AM05 run on hexagonal ordered W₀.₂₅Mo₀.₇₅N (space group P6₃mc), at 5 GPa finished: theoretical bandgap = 0.0 eV
PBE+D3 run on cubic K₆NI₃ (space group Fm3̄m) (remark: doubtful: it includes the strain energy of another functional's geometry) finished: formation energy = -0.9 eV/atom
B3PW91 run on rock-salt KI finished: theoretical Eg^dir = 5.388 eV [measured: band gap = 6.3 eV]
DFT-r2SCAN run on monoclinic ordered MgS₀.₂₅Se₀.₇₅ (space group Cm), Cm order with 46% unlike pairs finished: theoretical bandgap = 3.5 eV
MACE-MPA-0 (machine-learned potential) run on tetragonal ZrTi₂MoN₄ (zirconium titanium molybdenum nitride) (space group P4/mmm) finished: mean atomic volume = 11 Å³/atom
DFT-r2SCAN run on YAlBN3 (space group P3m1) (remark: without LO-TO splitting) finished: highest-frequency Γ mode without LO–TO splitting = 1068 cm-1
PW91 run on RbOH (space group Cmcm) finished: theoretical Eg^dir = 2.994 eV
SevenNet-l3i5 (machine-learned potential) run on face-centered cubic Co finished: bulk elastic modulus = 100 GPa [measured: bulk modulus = 182 GPa (300 K)]
PET-OMat-S (machine-learned potential) run on monoclinic Ni₂Ti₂GeSi (space group P2₁/m), -1% biaxial strain in the (010) plane finished: mean atomic volume = 13 Å³/atom
DFT-PBEsol run on hexagonal ordered CrP₀.₅As₀.₅ (space group P6̄m2), at 3 GPa finished: magnetization M = 1.0 μB/atom
rSCAN run on orthorhombic HfSnO₄ (hafnium tin oxide) (space group Cmmm), +2% uniaxial strain along [010] finished: hole effective mass (harmonic mean over directions) = 1.729 m0
DFT-PBE run on BiSbSeTe₂, 2D form finished: formation energy = -0.2 eV/atom
MACE-MPA-0 (machine-learned potential) run on trigonal intermetallic Cu₂RhPt (space group P3m1) finished: single-crystal elastic constant C44 = 46.02 GPa, Hill-averaged Poisson ratio = 0.339, longitudinal wave velocity of the polycrystalline aggregate = 4.537 km s⁻¹, vt (polycrystal) = 2.242 km s⁻¹, ΘD (elastic) = 312.9 K
DFT-PBEsol run on Mg2LaTaO6 (space group R-3), -1% biaxial strain in the (0001) plane finished: E(ε) − E(0) = 2.795 meV/atom, average in-plane stress (tensile positive) = -3.299 GPa
DFT-PBEsol run on monoclinic intermetallic Ni₃Al₄ (space group Cm) finished: formation energy = -0.4 eV/atom
HSEsol run on monoclinic MnSb₂S₄, +1.5% biaxial strain in the (001) plane finished: theoretical bandgap = 1.6 eV [measured: unstrained MnSb2S4 (phase not stated): band gap = 1.0 eV (600 to 750 K, thermal gap, electrical conductivity)]